crystal  space group  case  functional  calculated minimum direct band gap [eV]  observed
cubic GeTe  No. 225  -  DFT (LDA)  0.549  -
CsCl-type RbCl  -  +1% equibiaxial strain in (110)  GW (G0W0 from LDA)  7.765  unstrained RbCl (Fm-3m): band gap = 8.29 eV
α-quartz SiO₂  -  +2% equibiaxial strain in (11-20)  HSE03  7.368  unstrained SiO2 (P42/mnm): optical gap = 8.75 eV (single crystal, 290 K, optical absorption threshold)
YGa2N3  P-3m1  -  rSCAN  1.822  -
AuGaO3  C2/c  -  DFT-r2SCAN  1.867  -
InGaSe2  R3m  on the lattice of InGaS2  PBE0@PBE  2.167  -
Li4I3Cl  Pm-3m  -  DFT-HSE06  5.394  -
Ca2TiSnO6  P4/mmm  -  WC  2.475  -
ordered AlP₀.₅Sb₀.₅  No. 156  -  DFT (LDA)  0.188  -
ordered W₀.₅Mo₀.₅Se₂  -  two-dimensional (2D) nanosheet, biaxial in-plane strain ε = +3%  HSE06@PBE  1.600  -
InNO₄  No. 152  -  HSE06@PBE  4.017  -
SbSI  P21/m  -1.5% uniaxial strain along [100], other dimensions held  HSE06@PBE  2.065  unstrained SbSI (phase not stated): smallest direct gap = 2.03 eV (thermoabsorption)
PdCs₂C₂  No. 164  -  DFT-HSE06  2.593  -
HfTiPb₂O₆  No. 123  -  WC  1.643  -
Al₂NP  No. 187  -  DFT-PBE  0.871  -
rutile MgF₂  No. 136  -2.4% equibiaxial strain in (001)  mBJ  11.02  unstrained MgF2 (P42/mnm): band gap = 12.0 eV
GaInSc₂O₆  No. 164  ε = +1.5% along [0001], all other strain components zero  r2SCANh  3.292  -
W4Se5Te3  Cm  +0.75% uniaxial strain along [001]  PBE+D3(BJ)  1.011  -
Hf₃SiO₈  No. 10  at a pressure of 3 GPa  WC  2.881  -
ordered W₀.₂₅Mo₀.₇₅Te₂  No. 44  +1% strain applied along the [100] axis  DFT-PBE  0.931  -
WO3  P-421m  -  PBE0@PBE  3.385  WO3 (P21/c): smallest direct gap = 3.5 eV (direct optical gap, photoelectrochemical)
Ag₂K₃Rb₃O₂  No. 99  -  PBE0  1.708  -
ordered Ge₀.₁₂₅Si₀.₈₇₅  No. 25  at a pressure of 2 GPa  GFN1-xTB (tight binding)  0.450  -
ordered AlTe₀.₅Se₀.₅  -  two-dimensional (2D) nanosheet, biaxial in-plane strain ε = -1%  PBE0@PBE  3.218  -